Computed values

potassium hexafluorozirconate [P$\bar{6}$2m] was studied in PET-OMat-S (machine-learned potential), where its elastic stiffness constant C$_{44}$ equals 17.04 GPa, its Poisson's ratio (Voigt–Reuss–Hill average) equals 0.292, its polycrystalline P-wave velocity equals 4.731 km/s, its transverse sound velocity v$_t$ of the polycrystalline aggregate equals 2.562 km/s and its elastic Debye temperature θ$_D$ equals 349.0 K.

Within PET-MAD-S 1.6 (machine-learned potential), InSb [R-3m] is found to have a VRH shear modulus G of 26.16 GPa, a polycrystalline Young's modulus (Hill) of 66.95 GPa, a Poisson's ratio (Voigt–Reuss–Hill average) of 0.280, a polycrystalline P-wave velocity of 3.496 km/s, a transverse sound velocity v$_t$ of the polycrystalline aggregate of 1.934 km/s and an elastic Debye temperature θ$_D$ of 211.0 K. Measurements on InSb (F-43m) find a shear modulus of 22.1 GPa (isotropic average of measured elastic constants), a Poisson's ratio of 0.298 (isotropic average of measured elastic constants), a longitudinal speed of sound of 3.8 km/s and a transverse speed of sound of 1.91 km/s (293 K). Measurements on InSb (zinc blende, F-43m) find a Debye temperature of 206 K (average value). Measurements on InSb (zincblende, F-43m) find a Young's modulus of 61.9 GPa (isotropic polycrystal average).